Calculated properties

Formula & Space group & System & Theory & Remark & Result & experiment \\
\hline
rhombohedral NiS₂ & R3̄m & - & rVV10 & - & lattice parameter a 3.400 Å; volumetric mass density 3.764 g cm⁻³; average nearest-neighbor distance 2.289 Å & NiS2 (Pa-3): density = 4.435 g/cm³ (300 K) \\
trigonal Ta₂Sn₃Te₁₀ & P3̄m1 & under biaxial strain of +2% in the (0001) plane & r2SCAN+D3(BJ) & - & lattice parameter a 4.040 Å; lattice constant c 33.13 Å; volumetric mass density 7.071 g cm⁻³; average nearest-neighbor distance 2.901 Å; shortest Te–neighbor distance in the first coordination shell 2.857 Å; longest Te–X distance (X = first-shell neighbor) 2.933 Å & - \\
monoclinic Y₃Co₂Sn₃ & C2/m & under biaxial strain of -1.5% in the (001) plane & DFT (r2SCAN) & - & lattice parameter a 16.23 Å; cell length b 4.289 Å; lattice constant c 5.095 Å; volumetric mass density 7.038 g cm⁻³; average nearest-neighbor distance 2.713 Å; shortest Sn–neighbor distance in the first coordination shell 2.483 Å & - \\
orthorhombic Fe₉Mo₃Co₂ & Amm2 & under an applied pressure of 5 GPa & DFT (r2SCAN) & doubtful & lattice parameter a 4.106 Å; cell length b 4.105 Å; lattice constant c 20.17 Å; volumetric mass density 8.872 g cm⁻³; average nearest-neighbor distance 2.491 Å; shortest Mo–neighbor distance in the first coordination shell 2.499 Å & - \\
3R-MoSe₂ & R3m & +2% uniaxial deformation along [0001] & HSE06+D3 & - & lattice parameter a 3.263 Å; lattice constant c 20.02 Å; volumetric mass density 6.853 g cm⁻³; average nearest-neighbor distance 2.507 Å; shortest Se–neighbor distance in the first coordination shell 2.507 Å; longest Se–X distance (X = first-shell neighbor) 2.507 Å & unstrained MoSe2 (2H, P63/mmc): density = 6.9 g/cm³; unstrained MoSe2 (3-layer polytype, R3m): a = 3.292, c = 19.392 Å (powder) \\
trigonal VSn₃Se₈ & P3̄m1 & - & rev-vdW-DF2 & - & lattice parameter a 3.788 Å; lattice constant c 23.84 Å; volumetric mass density 5.825 g cm⁻³; average nearest-neighbor distance 2.687 Å & - \\
trigonal BaInVF₆ & P3m1 & parallel spins & DFT (PBEsol) & - & lattice parameter a 5.750 Å; lattice constant c 4.608 Å; volumetric mass density 5.249 g cm⁻³; average nearest-neighbor distance 2.119 Å & - \\
W2Ir3Co3 & P-6m2 & +0.75% biaxial strain in the (11-20) plane & DFT (PBEsol) & - & lattice parameter a 5.376 Å; lattice constant c 4.216 Å; volumetric mass density 17.76 g cm⁻³; average nearest-neighbor distance 2.605 Å; shortest Ir–neighbor distance in the first coordination shell 2.596 Å; longest Ir–X distance (X = first-shell neighbor) 2.759 Å & - \\
monoclinic In₂HfSiO₇ & Cm & +1.6% uniaxial deformation along [001] & hybrid DFT (HSE06) & - & lattice parameter a 6.566 Å; cell length b 8.777 Å; lattice constant c 5.302 Å; volumetric mass density 6.078 g cm⁻³; average nearest-neighbor distance 1.829 Å; shortest In–neighbor distance in the first coordination shell 2.042 Å & - \\
monoclinic Fe₂Ir₄Ni₃ & C2/m & - & DFT (PBEsol) & not the ground state & lattice parameter a 8.009 Å; cell length b 3.696 Å; lattice constant c 7.723 Å; volumetric mass density 15.97 g cm⁻³; average nearest-neighbor distance 2.541 Å; interaxial angle β in the conventional cell 106.0 deg & - \\
tetragonal TaMoN & P4/nmm & +1% uniaxial deformation along [001] & DFT (r2SCAN) & - & lattice parameter a 3.074 Å; lattice constant c 7.908 Å; volumetric mass density 12.93 g cm⁻³; average nearest-neighbor distance 2.204 Å; shortest N–neighbor distance in the first coordination shell 2.201 Å; longest N–X distance (X = first-shell neighbor) 2.293 Å & unstrained TaMoN (P4/nmm): a = 3.081, c = 7.8 Å (diffraction) \\
monoclinic Co₂Cu₅Ni₅ & C2/m & under biaxial strain of +0.75% in the (001) plane & DFT (r2SCAN) & - & lattice parameter a 10.69 Å; cell length b 3.476 Å; lattice constant c 7.966 Å; volumetric mass density 9.162 g cm⁻³; average nearest-neighbor distance 2.467 Å; shortest Cu–neighbor distance in the first coordination shell 2.470 Å & - \\
tetragonal V₄Co₅Sb₅ & I4̄ & - & DFT (r2SCAN) & - & lattice parameter a 9.026 Å; lattice constant c 5.747 Å; volumetric mass density 7.853 g cm⁻³; average nearest-neighbor distance 2.397 Å & - \\
trigonal Cd₂HgS₃ & P3m1 & - & DFT (r2SCAN) & - & lattice parameter a 4.176 Å; lattice constant c 10.21 Å; volumetric mass density 5.620 g cm⁻³; average nearest-neighbor distance 2.552 Å & - \\
MgCd3Se2Te2 & Cmmm & - & DFT (r2SCAN) & - & lattice parameter a 8.298 Å; cell length b 11.71 Å; lattice constant c 4.159 Å; volumetric mass density 6.366 g cm⁻³; average nearest-neighbor distance 2.866 Å & - \\
rhombohedral Zn₆S₃Se₂Te & R3m & - & hybrid DFT (HSE06) & - & lattice parameter a 3.986 Å; lattice constant c 58.73 Å; volumetric mass density 4.772 g cm⁻³; average nearest-neighbor distance 2.401 Å; shortest Zn–neighbor distance in the first coordination shell 2.333 Å; longest Zn–X distance (X = first-shell neighbor) 2.655 Å & - \\